DFT results

With PBEsol+D3(BJ), we obtain for PF₃ (phosphorus trifluoride) (space group No. 40) (at 2 GPa) (remark: without LO-TO splitting) a maximum zone-center phonon frequency (no LO-TO splitting) of 791 cm-1.
Calculations on monoclinic wolframite scandium niobate (-2% uniaxial strain along [001]) with DFT (PBEsol) (remark: without LO-TO splitting) yield a maximum zone-center phonon frequency (no LO-TO splitting) of 809 cm-1.
With r2SCAN meta-GGA, we obtain for Ga₄C₃ (space group No. 166) (remark: without LO-TO splitting) a maximum zone-center phonon frequency (no LO-TO splitting) of 684 cm-1.
Calculations on Na₂AsInTe₄ (space group No. 10) with r2SCAN meta-GGA (remark: without LO-TO splitting) yield a maximum zone-center phonon frequency (no LO-TO splitting) of 186 cm-1.
Calculations on ZnHg₂SeTe₂ (space group No. 44) (-1.2% uniaxial strain along [100]) with PET-OMAD-S (machine-learned potential) (remark: without LO-TO splitting) yield a maximum zone-center phonon frequency (no LO-TO splitting) of 182 cm-1.
With HSE06 hybrid DFT, we obtain for Mg3Mn2HgSe6 (space group P3m1) (on the lattice of Mg3Mn2HgS6) (remark: without LO-TO splitting) a maximum zone-center phonon frequency (no LO-TO splitting) of 367 cm-1.
With PET-OMAD-S (machine-learned potential), we obtain for IrTa (space group No. 123) (+1.5% uniaxial strain along [100]) (remark: without LO-TO splitting) a maximum zone-center phonon frequency (no LO-TO splitting) of 180 cm-1.
Calculations on Ru₂Nb₂CN₂ (space group No. 44) with DFT (PBEsol) (remark: without LO-TO splitting) yield a maximum zone-center phonon frequency (no LO-TO splitting) of 660 cm-1.
Calculations on MgB2GeN4 (space group I-42m) (+2.4% uniaxial strain along [100]) with r2SCAN meta-GGA (remark: without LO-TO splitting) yield a maximum zone-center phonon frequency (no LO-TO splitting) of 930 cm-1.
With DFT (PBEsol), we obtain for anatase HfO2 (space group I41/amd) (at 12 GPa) (remark: without LO-TO splitting) a maximum zone-center phonon frequency (no LO-TO splitting) of 714 cm-1. Experiment gives HfO2 (P21/c) at ambient pressure a highest zone-centre phonon of 773 cm⁻¹ (Raman scattering).
Calculations on SiGe (space group No. 69) (at 1 GPa) with DFT (PBEsol) (remark: without LO-TO splitting) yield a maximum zone-center phonon frequency (no LO-TO splitting) of 491 cm-1. In experiments on Si0.5Ge0.5 (diamond-type random alloy, Fd-3m), the highest zone-centre phonon is 490 cm⁻¹ (film, 300 K, Raman scattering).
Calculations on Fe₇Co₂ (space group No. 162) with r2SCAN meta-GGA (remark: doubtful: the cells may be in different spin or electronic states, so their differences needn't come from the stated change; without LO-TO splitting) yield a maximum zone-center phonon frequency (no LO-TO splitting) of 308 cm-1.
Calculations on Mg₂BaH₆ (space group No. 123) with r2SCAN meta-GGA (remark: without LO-TO splitting) yield a maximum zone-center phonon frequency (no LO-TO splitting) of 1794 cm-1.
Calculations on Sn₃HfS₃Se₅ (space group No. 156) (+0.5% uniaxial strain along [11-20]) with r2SCAN+D3(BJ) (remark: without LO-TO splitting) yield a maximum zone-center phonon frequency (no LO-TO splitting) of 327 cm-1.
With r2SCAN meta-GGA, we obtain for Ga (gallium) (space group No. 63) (at 12 GPa) (remark: without LO-TO splitting) a maximum zone-center phonon frequency (no LO-TO splitting) of 235 cm-1. In experiments on Ga (Cmce) at ambient pressure, the highest zone-centre phonon is 246 cm⁻¹ (Raman scattering).
With r2SCAN+D3(BJ), we obtain for AuAsS (space group No. 8) (remark: without LO-TO splitting) a maximum zone-center phonon frequency (no LO-TO splitting) of 310 cm-1.
Calculations on rock-salt lead selenide (-3.6% uniaxial strain along [111], other dimensions held) with DFT (PBEsol) (remark: without LO-TO splitting) yield a maximum zone-center phonon frequency (no LO-TO splitting) of 74 cm-1. In experiments on unstrained PbSe (NaCl type, Fm-3m), the zone-centre TO phonon is 44 cm⁻¹ (77 K).
With PET-OMAD-S (machine-learned potential), we obtain for VNaCl₆ (space group No. 148) (remark: without LO-TO splitting) a maximum zone-center phonon frequency (no LO-TO splitting) of 340 cm-1.
Calculations on MnAu2Ga (space group Fm-3m) (+1.2% uniaxial strain along [110]) with HSE06 hybrid DFT (remark: without LO-TO splitting) yield a maximum zone-center phonon frequency (no LO-TO splitting) of 172 cm-1.
Calculations on LaCuAl2Ga (space group I4mm) with DFT (PBEsol) (remark: without LO-TO splitting) yield a maximum zone-center phonon frequency (no LO-TO splitting) of 300 cm-1.
With MACE-MPA-0 (machine-learned potential), we obtain for Lu₂Ba₂O₅ (space group No. 123) (remark: without LO-TO splitting) a maximum zone-center phonon frequency (no LO-TO splitting) of 691 cm-1.
Calculations on Ru5Pt3 (space group Amm2) with DFT (PBEsol) (remark: without LO-TO splitting) yield a maximum zone-center phonon frequency (no LO-TO splitting) of 229 cm-1.
Calculations on Al₃PtNb₂ (space group No. 65) with BEEF-vdW (remark: without LO-TO splitting) yield a maximum zone-center phonon frequency (no LO-TO splitting) of 333 cm-1.
Calculations on BiAsTe (space group C2/m) (at 1 GPa) with rev-vdW-DF2 (remark: without LO-TO splitting) yield a maximum zone-center phonon frequency (no LO-TO splitting) of 208 cm-1.